Simulation summary

With r²SCAN, we obtain for CaNiIrGe2 in I-4m2 a main component V_zz of the EFG tensor at Ir of -7.68 ×10²¹ V/m², an EFG asymmetry parameter η at the Ir site of 0.00, an absolute value of eQV_zz/h at the iridium nucleus of 152 MHz and a position of the highest-frequency peak in the iridium NQR spectrum of 75.8 MHz. With r2SCAN0, we obtain for hexagonal BaV₆O₁₁ in P6₃/mmc, no. 194 a formation energy per atom of -3.08 eV/atom. Calculations on W_Tc in scheelite-type KTcO₄ (defect formation energy minimized over growth conditions) with r2SCAN with HSE06 band edges (remark: further charges may be stable) yield a formation energy at the VBM for charge state +1 of 0.59 eV, a formation energy at the VBM for charge state 0 of 1.62 eV and a formation energy at the VBM for charge state -1 of 4.28 eV. With r2SCAN+U, we obtain for tetragonal TbCrO₄ in I4₁22, no. 98 a one-dimensional r.m.s. amplitude of vibration of terbium atoms at 0 K of 0.031 Å, a one-dimensional r.m.s. amplitude of vibration of chromium atoms at 0 K of 0.037 Å and a one-dimensional r.m.s. amplitude of vibration of oxygen atoms at 0 K of 0.061 Å. Calculations on neutral V_C in trigonal SiC in P3m1, no. 156 (lattice site 1a (0 0 0.15), μ_C at the C-rich limit) with r²SCAN yield an unrelaxed E_form of 5.38 eV and a ΔM_tot of 0.0 μB. Calculations on the 193Ir Mössbauer effect in tetragonal Ir₄Zn₃Ga in I4/mmm, no. 139 with r²SCAN yield a ΔE_Q(Ir) of 0.36 mm/s, a main component V_zz of the EFG tensor at Ir of 2.08 ×10²¹ V/m² and an EFG asymmetry parameter η at the Ir site of 0.94. With r2SCAN with spin–orbit coupling, we obtain for electrons in fibrous red P in P-1 a maximum power factor per unit relaxation time (PF/τ) at 300 K of 15 ×10¹⁰ W/(m K² s), a maximum power factor per unit relaxation time (PF/τ) at 600 K of 23 ×10¹⁰ W/(m K² s) and a maximum power factor per unit relaxation time (PF/τ) at 900 K of 27 ×10¹⁰ W/(m K² s). With G0W0@r2SCAN, we obtain for orthorhombic Rb₃Ti₃O(PO₄)₃(P₂O₇) in Pca2₁, no. 29 (at the r2SCAN geometry) a theoretical VBM–CBM gap of 5.00 eV. Experimentally, it has a band gap of 3.54 eV (orthorhombic, UV-Vis diffuse reflectance). Calculations on rhombohedral BaSrPtAl in R3m, no. 160 with r2SCAN+rVV10 yield a main component V_zz of the EFG tensor at Pt of 14.0 ×10²¹ V/m² and an EFG asymmetry parameter η at the Pt site of 0.00. Calculations on trigonal SbS in P3̄m1, no. 164 with r2SCAN with spin–orbit coupling (remark: The undoped crystal's own electrons and holes change the coefficient by 10 μV/K or more up to 10²⁰ per cm³ at 300 K, up to 10²⁰ at 600 K and up to 10²⁰ at 900 K, and the second set's often at heavier doping and lower temperature too. Those values, of which some even have their sign reversed, hang on the gap, and on giving electrons and holes the same relaxation time. r2SCAN usually makes a gap too narrow. HSE06 gives these bands a gap of 0.05 eV) yield a thermopower S (undoped, c direction, 300 K) of 46 μV K⁻¹, a thermopower S (undoped, c direction, 600 K) of 3 μV K⁻¹ and a thermopower S (undoped, c direction, 900 K) of -114 μV K⁻¹. Calculations on monoclinic KMgHgCl₅ in C2/c, no. 15 with r2SCAN+rVV10 yield a main component V_zz of the EFG tensor at Hg of 12.2 ×10²¹ V/m², an EFG asymmetry parameter η at the Hg site of 0.66, an absolute value of eQV_zz/h at the mercury nucleus of 114 MHz and a position of the highest-frequency peak in the mercury NQR spectrum of 61.2 MHz. Calculations on amorphous AsTe (atomic ratio As:Te = 15:85) with r2SCAN with HSE06's shift yield a theoretical optical band gap (Tauc) of 0.757 eV and a refractive index n at λ = 1550 nm of 4.317. Calculations on tetragonal V₄Fe₃Ru in P4/mmm, no. 123 with r2SCAN with spin–orbit coupling yield a magnetocrystalline anisotropy K of -0.072 MJ/m³ and a magnetocrystalline anisotropy (MCA) of -0.0065 meV per magnetic atom. Calculations on tetragonal Cu₂HgMnSe₄ in I4̄2m, no. 121 with r²SCAN yield an absolute value of eQV_zz/h at the mercury nucleus of 2.31 MHz and a position of the highest-frequency peak in the mercury NQR spectrum of 1.15 MHz. With r²SCAN, we obtain for tetragonal Sc₃MnCo₂ in P4/mmm, no. 123 a magnetic moment per atom of 0.17 μB per atom. Calculations on hexagonal VCrRh₆ in P6̄m2, no. 187 with r²SCAN yield a T_N of 303 K, a magnetic transition temperature (MFA) of 471 K and an asymptotic Curie temperature of -6.4 K. With r2SCAN with spin–orbit coupling, we obtain for Co2CrGa in P4/mmm a magnetocrystalline anisotropy K of -0.024 MJ/m³ and a magnetocrystalline anisotropy (MCA) of -0.0023 meV per magnetic atom. Calculations on tetragonal Sr₂Pt₄AuGe₃ in P4̄m2, no. 115 with r²SCAN yield an absolute value of eQV_zz/h at the gold nucleus of 68.9 MHz and a position of the highest-frequency peak in the gold NQR spectrum of 34.4 MHz. With r2SCAN shifted to the HSE06 gap, we obtain for rhombohedral GeTa₃(PO₄)₆ in R3, no. 146 an ideal PCE at 0.5 μm absorber thickness (direct transitions only) of 13.4 %. Calculations on F on O's site in β-AgVO3 in Cm (site 2a at 0.29 0 0.62, in equilibrium with the phases into which the crystal would decompose) with r2SCAN with HSE06 band edges (remark: further charges may be stable) yield a formation energy for E_F in the middle of the band gap of 0.21 eV. With r2SCAN+rVV10, we obtain for the 193Ir Mössbauer spectrum of Sr6IrPt in Amm2 a ΔE_Q(Ir) of -0.87 mm/s, a main component V_zz of the EFG tensor at Ir of -5.18 ×10²¹ V/m² and an EFG asymmetry parameter η at the Ir site of 0.72. With r²SCAN, we obtain for amorphous Ni₇W₃ (remark: a learned potential made the glass; the density missed its lab check) a Young's modulus E of 162.690 GPa, a mean coordination by solid-angle shells of 12.290 and a mean bond length by solid-angle shells of 2.574 Å. With r²SCAN, we obtain for the 193Ir Mössbauer effect in tetragonal CaIrGe₃ in I4mm, no. 107 a ΔE_Q(Ir) of -0.29 mm/s, a main component V_zz of the EFG tensor at Ir of -1.87 ×10²¹ V/m² and an EFG asymmetry parameter η at the Ir site of 0.00. Calculations on monoclinic CsK₂Np₂O₇ in P2₁/m, no. 11 with r²SCAN yield a volume per atom of 17.5 Å³ per atom. Calculations on amorphous TiO₂ on a SiGe substrate with r²SCAN (remark: a learned potential made the glass; this method failed its lab check) yield a dielectric film density of 3.211 g/cm^3 and a relative permittivity of the insulating film at optical frequencies of 4.547. Calculations on monoclinic Sr₂BN₂I in P2₁/m, no. 11 (temperature: 600 K) with r²SCAN yield a median phonon lifetime (heat-carrying modes, κ_max direction) of 2.9 ps. With r2SCAN+U, we obtain for A-site-ordered perovskite LaMn₃Cr₄O₁₂ (temperature: 300 K) a 4ph percentage of the scattering rate of heat-carrying modes of 4 and a 100 × κ_C/(κ_P + κ_C) of 2. Calculations on holes in orthorhombic Ag₂HgGeSe₂S₂ in Fmm2, no. 42 with HSE06 with spin–orbit coupling yield a Seebeck coefficient α for a doping density of 1e+18/cm³ at 600 K of 679 μV K⁻¹, a Seebeck coefficient α for a doping density of 1e+19/cm³ at 600 K of 482 μV K⁻¹, a Seebeck coefficient α for a doping density of 1e+20/cm³ at 600 K of 292 μV K⁻¹ and a Seebeck coefficient α for a doping density of 1e+21/cm³ at 600 K of 126 μV K⁻¹. With r²SCAN, we obtain for the 193Ir Mössbauer effect in orthorhombic IrSbTe in Pca2₁, no. 29 a ΔE_Q(Ir) of -1.31 mm/s, a main component V_zz of the EFG tensor at Ir of -8.49 ×10²¹ V/m² and an EFG asymmetry parameter η at the Ir site of 0.11. Calculations on Ba8CuAu3 in R-3m with r2SCAN+rVV10 yield a main component V_zz of the EFG tensor at Au of 2.68 ×10²¹ V/m², an EFG asymmetry parameter η at the Au site of 0.05, an absolute value of eQV_zz/h at the gold nucleus of 35.5 MHz and a position of the highest-frequency peak in the gold NQR spectrum of 17.7 MHz. With r2SCAN with HSE06 band edges, we obtain for Cl_O in triclinic Nb₂O₅ in P1, no. 1 (under growth conditions most conducive to the defect, on the 1a site at (0.62, 0.4, 0.85)) (remark: further charges may be stable) a formation energy for E_F in the middle of the band gap of -0.02 eV. Calculations on tetragonal RhPtGa₂ in P4/mmm, no. 123 with r²SCAN yield a main component V_zz of the EFG tensor at Pt of 15.8 ×10²¹ V/m² and an EFG asymmetry parameter η at the Pt site of 0.00.